First-principles data

According to DFT-HSE06, a v_Cd[0] center (site 5 of 6) in ordered CdS₀.₈₇₅Se₀.₁₂₅ (Pmm2) (32-site supercell) (remark: doubtful: the run may have ended in a false, metastable or unconverged electronic or spin state) has a computed widest gap near the Fermi level of 1.841 eV and a computed gap between filled and empty levels of 0.000 eV.
At the DFT-HSE06 level, Na₃TeF (R3̄m) shows a computed widest gap near the Fermi level of 3.214 eV and a computed gap between filled and empty levels of 3.214 eV.
According to r2SCANh, MnCr2Se4 (P-1) has a computed widest gap near the Fermi level of 1.138 eV, a computed gap between filled and empty levels of 1.138 eV and a largest spin moment on one atom of 4.353 μB.
According to B1WC, Zn substituting for Cd in chalcopyrite CdSnAs2 (I-42d) (1 in 8) (remark: doubtful) has a computed widest gap near the Fermi level of 0.592 eV and a computed gap between filled and empty levels of 0.592 eV. As measured, undoped CdSnAs2 (chalcopyrite, I-42d) has a band gap of 0.26 eV (298 K).
According to DFT-HSE06, S substituting for O (2-fold site) in Ag3AsO4 (P-1) (1 in 16) has a computed widest gap near the Fermi level of 1.293 eV and a computed gap between filled and empty levels of 1.293 eV. Experiment gives Ag3AsO4 (P-43n) an optical gap of 1.55 eV (from a Tauc plot for direct transitions, at an unstated temperature, by diffuse reflectance, on a powder).
According to DFT-HSE06, Sn substituting for Ga in Ga2S2Se (I41md) (1 in 12) has a computed widest gap near the Fermi level of 1.210 eV, a computed gap between filled and empty levels of 0.928 eV, a net spin moment of the cell of 1 μB and a largest spin moment on one atom of 0.227 μB.
At the rev-vdW-DF2 level, In2GaSe2S (P3m1) shows a computed widest gap near the Fermi level of 0.453 eV and a computed gap between filled and empty levels of 0.453 eV.
At the DFT-HSE06 level, an In_Zn center (3-fold site) in magnesium zinc tungsten oxide MgZn₂WO₆ (R3) (1 of 8 replaced) shows a computed widest gap near the Fermi level of 3.460 eV, a net spin moment of the cell of 1 μB and a largest spin moment on one atom of 0.171 μB.
At the DFT-PBEsol level, a Sᵢ[0] center in lanthanum gold sulfide LaAuS₂ (Pc) (32-site supercell) shows a computed widest gap near the Fermi level of 1.645 eV and a computed gap between filled and empty levels of 1.645 eV.
At the DD-r2SCANH level, a v_F[0] center in manganese(II) fluorosulfate (MnS₂O₆F₂) (P3̄) (33-site supercell) (remark: doubtful) shows a computed widest gap near the Fermi level of 4.931 eV.
According to TASK, the lithium lutetium sulfide LiLuS₂ (R3̄m) has a computed widest gap near the Fermi level of 3.196 eV and a computed gap between filled and empty levels of 3.196 eV.
At the optB86b-vdW level, a Pt_Bi center in rhombohedral bismuth triselenide (1 of 14 replaced) shows a computed widest gap near the Fermi level of 0.427 eV and a computed gap between filled and empty levels of 0.000 eV. When undoped Bi2Se3 (tetradymite, R-3m) is measured, the band gap is 0.27 eV (298 K).
According to vdW-DF, a P_O center (site 2 of 2) in strontium calcium oxide Sr₅CaO₆ (C2/m) (1 of 24 replaced) has a computed widest gap near the Fermi level of 2.118 eV and a computed gap between filled and empty levels of 0.301 eV.
According to DFT-r2SCAN, Pb substituting for Na (site 2 of 2) in Na2BiInSe4 (P2/m) (25% Pb) has a computed widest gap near the Fermi level of 0.338 eV and a computed gap between filled and empty levels of 0.000 eV.
At the DFT-HSE06 level, a Liᵢ[0] center in scandium manganese sulfide Sc₂MnS₄ (Fd3̄m) (28-site supercell) (remark: not the ground state; doubtful: the moment doesn't fit the electron count, so bands are partly filled on this k-mesh) shows a computed widest gap near the Fermi level of 1.893 eV, a computed gap between filled and empty levels of 0.000 eV, a net spin moment of the cell of 19.75 μB and a largest spin moment on one atom of 4.469 μB.
According to r2SCAN+rVV10, an As_Se center (site 1 of 3) in ordered WS₀.₅Se₁.₅ (Pmm2) (1 of 12 replaced) (remark: doubtful: the moment doesn't fit the electron count, so bands are partly filled on this k-mesh) has a computed widest gap near the Fermi level of 0.656 eV and a computed gap between filled and empty levels of 0.000 eV.
According to r2SCAN+D3(BJ)+SOC, Ga substituting for B (next to 1 As and 3 P) in Al3B3P4As2 (Cm) (1 in 6) has a computed widest gap near the Fermi level of 0.713 eV and a computed gap between filled and empty levels of 0.713 eV.
At the PBEsol0 level, Rb₅AuO₂Po (P4/mmm) shows a computed widest gap near the Fermi level of 2.924 eV and a computed gap between filled and empty levels of 2.924 eV.
At the DFT-r2SCAN level, the rubidium sodium erbium fluoride Rb₂NaErF₆ (Fm3̄m) shows a computed widest gap near the Fermi level of 1.644 eV and a computed gap between filled and empty levels of 0.498 eV.
At the evGW0@r2SCAN level, a K substitutional on Rb in RbH₃O₂ (Cmc2₁, #36) (site fraction 1/6) shows a computed widest gap near the Fermi level of 7.425 eV and a computed gap between filled and empty levels of 7.425 eV.
At the TM level, a v_Ba[0] center in ordered Ba₀.₂₅Ca₀.₇₅Se (P4/mmm) (32-site supercell) shows a computed widest gap near the Fermi level of 2.285 eV and a computed gap between filled and empty levels of 0.000 eV.
At the DFT-HSE06 level, a Cd_Ag[0] center in RbAg₃CdC₆N₆ (P312) (34-site supercell) shows a computed widest gap near the Fermi level of 2.663 eV and a computed gap between filled and empty levels of 0.000 eV.
According to DFT-r2SCAN, CuBC4N4 (P-43m) has a computed widest gap near the Fermi level of 3.452 eV and a computed gap between filled and empty levels of 3.452 eV.
According to DFT-HSE06, a neutral K vacancy (site 3 of 3) in K3NaZn2Sn2 (Pm) (32-atom cell) (remark: doubtful: the moment doesn't fit the electron count, so bands are partly filled on this k-mesh) has a computed widest gap near the Fermi level of 0.300 eV, a computed gap between filled and empty levels of 0.000 eV, a net spin moment of the cell of 0.750 μB and a largest spin moment on one atom of 0.113 μB.
At the DFT-HSE06 level, a Ni_Zn center in trirutile zinc tantalate (1 of 4 replaced) shows a computed widest gap near the Fermi level of 4.450 eV, a computed gap between filled and empty levels of 4.450 eV, a net spin moment of the cell of 2 μB and a largest spin moment on one atom of 1.762 μB. In experiments on undoped ZnTa2O6 (Pbcn), the band gap is 4.36 eV.
According to DFT-HSE06, a v_Cu[0] center in lithium copper oxide Li₅CuO₄ (C2/m) (40-site supercell) has a computed widest gap near the Fermi level of 1.205 eV, a computed gap between filled and empty levels of 1.205 eV, a net spin moment of the cell of 3 μB and a largest spin moment on one atom of 0.653 μB.
According to DFT-HSE06, a Ge_Sn[0] center (next to 4 Ge) in ordered Sn₀.₂₅Si₀.₂₅Ge₀.₅ (Amm2) (32-site supercell) has a computed widest gap near the Fermi level of 0.442 eV and a computed gap between filled and empty levels of 0.442 eV.
According to vdW-DF2, a v_Y[0] center (next to 6 S) in Cs₂Y₂S₃Te (P3m1) (32-site supercell) (remark: doubtful: the moment doesn't fit the electron count, so bands are partly filled on this k-mesh) has a computed widest gap near the Fermi level of 1.304 eV and a computed gap between filled and empty levels of 0.000 eV.
At the GFN1-xTB (tight binding) level, a Se_W[0] center (next to 4 S and 2 Se) in ordered WS₁.₅Se₀.₅ (Imm2) (24-site supercell) (remark: doubtful: it relaxed to a cell whose proportions differ from the given one's by over 8%) shows a computed widest gap near the Fermi level of 0.566 eV and a computed gap between filled and empty levels of 0.254 eV.
At the DFT-HSE06 level, NaBe4As3 (R-3m) shows a computed widest gap near the Fermi level of 1.204 eV and a computed gap between filled and empty levels of 1.204 eV.
At the DFT-HSE06 level, I substituting for Br in Fr2LuAgBr6 (I4/mmm) (1 in 18) shows a computed widest gap near the Fermi level of 4.088 eV and a computed gap between filled and empty levels of 4.088 eV.
According to HISS, a v_Fe[0] center (site 1 of 2) in KFeSSe (P2) (32-site supercell) has a computed widest gap near the Fermi level of 0.572 eV, a computed gap between filled and empty levels of 0.229 eV, a net spin moment of the cell of 4 μB and a largest spin moment on one atom of 3.763 μB.